Simulation summary

formula & symmetry & theory & volume per atom [A^3/atom] & measured \\
\hline
sodium iodide & #225 & r2SCAN+rVV10 & 32.7 & volume 33.90 Å³/atom (diffraction) \\